[PET-OMat-S (machine-learned potential)] lutetium scandium oxide (LuScO3) [No. 160]: volume = 13.2 Å³/atom
[HSE06] rhombohedral LaMnO3, spins ferromagnetic: largest spin moment on one atom = 3.843 μB; vs experiment: LaMnO3 (Pnma): ordered moment = 3.87 μB (for Mn)
[rSCAN] rock-salt TiN, -2% uniaxial strain along [001]: density of states within about 0.2 eV of the Fermi level = 0.400 states/eV per atom, mean Fermi velocity = 7.415 10⁵ m/s, energy relative to the unstrained cell = 7.636 meV/atom, uniaxial stress, positive in tension = -12.85 GPa
[GW (G0W0 from PBE)] ordered Zr0.5Ti0.5O2 [No. 216], on the lattice of GeTiO4: computed smallest direct gap = 6.484 eV; vs experiment: unstrained Zr0.5Ti0.5O2 (alloy, Pbcn): band gap = 3.65 eV (diffuse reflectance at room temperature)
[PW91] chromium iron oxide (CrFeO3) [No. 155], +2.25% biaxial strain in the (11-20) plane: largest spin moment on one atom = 3.816 μB
[HSE06] cubic SnTiO3 [Pm-3m], on the lattice of PbTiO3: computed band gap = 2.02 eV; vs experiment: unstrained SnTiO3 (R-3): band gap = 1.82 eV (powder, diffuse reflectance)
[r²SCAN+rVV10] KLaFeTaO6 [No. 99] (remark: not the ground state): computed band gap = 0.00 eV
[WC] La2NiSnO6 [Fm-3m], at 10 GPa: net magnetic moment = 0.20 μB/atom
[r²SCAN+D3(BJ)] Sr-In-Sn compound SrInSn [No. 62] (remark: doubtful: it includes the strain energy of another functional's geometry): formation energy = -0.61 eV/atom
[r2SCAN] LiNbO3-type MgSiO3: elastic constant C13 = 118.3 GPa, elastic constant C33 = 409.5 GPa, elastic constant C44 = 145.2 GPa, Poisson's ratio (Hill average) = 0.236, longitudinal speed of sound in a polycrystal = 10.64 km/s, transverse speed of sound in a polycrystal = 6.251 km/s; vs experiment: MgSiO3 (Pnma): transverse speed of sound = 6.56 km/s (isotropic average of Brillouin elastic constants); MgSiO3 (enstatite, Pbca): Poisson's ratio = 0.22; MgSiO3 (perovskite, Pnma): longitudinal speed of sound = 10.7 km/s (300 K)
[PBE+U] potassium aluminum vanadium oxide (KAlVO4) [No. 8]: net magnetic moment = 0.00 μB/atom
[PBE+D3] ordered In0.25Ga0.75Se [No. 156] (remark: doubtful: it includes the strain energy of another functional's geometry): formation energy = -0.58 eV/atom
[PBEsol] Cd6Se5Te [No. 146]: volume = 29.2 Å³/atom
[HSE06@PBE] ordered Au3Ga0.5Al0.5F6 [No. 166], at 10 GPa: computed smallest direct gap = 1.354 eV
[PBE+U] NaGeVO4 [Pnma]: volume = 12.0 Å³/atom
[PET-MAD-S 1.6 (machine-learned potential)] Si4GeSn3 [P2]: formation energy = 0.14 eV/atom
[rev-vdW-DF2] SnGeBi2Te5 [No. 160]: formation energy = -0.19 eV/atom
[r2SCAN] barium niobium tin oxide (Ba2NbSnO6) [No. 225], at 6 GPa: lattice constant a = 8.166 Å, density = 7.101 g/cm³, mean distance to the nearest neighbour = 2.207 Å, mean distance from the Nb site to its 6 nearest neighbours = 2.036 Å
[r²SCAN+rVV10] lead zirconium tin oxide (Pb2ZrSnO6) [No. 107] (remark: doubtful: it includes the strain energy of another functional's geometry): formation energy = -2.21 eV/atom
[PBEsol] platinum zinc oxide (Pt3ZnO6) [No. 65], +1% uniaxial strain along [100] (remark: doubtful): mean electron effective mass = 0.63 m_e
[LDA] Ag-Cu-Sn compound AgCuSn2 [No. 156]: density of states within about 0.2 eV of the Fermi level = 0.437 states/eV per atom
[PBE] Sn3S2Te [No. 164], on the lattice of Pb3S2Te (remark: without LO-TO splitting): highest zone-center phonon frequency = 192 cm-1
[rigid-ion Morse (force field)] SnSi2O6 [C222], at 3 GPa: volume = 16.3 Å³/atom
[SevenNet-l3i5+D3(BJ) (machine-learned potential)] wurtzite CdTe, -1% biaxial strain in the (11-20) plane: energy relative to the unstrained cell = 1.019 meV/atom, mean in-plane stress, positive in tension = -0.451 GPa